## AuPb4 in Ccce, started as Aea2
MS2 results
cell volume per atom: 27.8 Å^3/atom

## ordered Mg₀.₅Zn₀.₅O in Pmma, (100)-plane biaxial strain: +2%
LDA results
calculated lowest direct bandgap: 2.251 eV
expt.: Mg0.5Zn0.5O (alloy, P63mc): band gap = 4.5 eV (film)

## Ti-W-Zn compound TiWZn₆ in P4/mmm
PBE results
density of states within about 0.2 eV of the Fermi energy: 0.345 states/eV per atom

## ordered InSe₀.₅S₀.₅ in P3̄m1
LDA results
calculated E_gap: 0.33 eV

## BiAsSe₄ in Cm
PBE results
calculated E_gap: 0.00 eV

## PdAs₂O₆ in P3̄1m, fixed NiAs₂O₆ cell
PBEsol results
density of states within about 0.2 eV of the Fermi energy: 0.405 states/eV per atom
GH: 45.48 GPa
Young's modulus (Voigt–Reuss–Hill average): 128.6 GPa
elastic stiffness constant C11: 418.9 GPa
elastic stiffness constant C12: 253.7 GPa
elastic stiffness constant C13: 171.5 GPa

## Zr₂PbSiO₈ in I4̄m2, +1.6% [001] uniaxial strain
PET-MAD-S 1.6 (machine-learned potential) results
cell volume per atom: 12.6 Å^3/atom

## SnSi5C6 in R3
GFN1-xTB (tight binding) results
average electron effective mass: 0.62 m_0

## indium gallium aluminum nitride In₂Ga₃AlN₆ in Pm, (001)-plane biaxial strain: -0.75%
PET-OMat-S (machine-learned potential) results
cell volume per atom: 12.8 Å^3/atom

## GeSc₂Se₂Te₂ in I4̄m2
PET-OMAD-S (machine-learned potential) results
remark: without LO-TO splitting
highest optical phonon frequency at Γ: 222 cm^-1

## strontium gallium antimonide SrGaSb in R3
PBEsol results
cell volume per atom: 29.9 Å^3/atom

## HgZnTe2 in P3m1
Stillinger-Weber (force field) results
min. optical phonon freq. at Γ (imag. as negative): 45.27 cm^-1

## YSn3 in Fm-3m
SevenNet-0 (machine-learned potential) results
cell volume per atom: 27.2 Å^3/atom

## NaLiNb2O6 in R3, +1% uniaxial strain along [0001]
PBEsol results
mean transverse normal strain: -0.252 %

## rock salt SnC
PBEsol results
incompressibility: 149 GPa

## ZrPtS₂Se₂, 2D form, εxx = +4.5%, other strain components zero, x ∥ shortest lattice vector
GFN1-xTB (tight binding) results
hole conductivity effective mass (directional harmonic mean): 1.364 m_0
energy relative to the unstrained structure: 12.73 meV atom⁻¹
σ2D (uniaxial, tensile positive): 2.378 N/m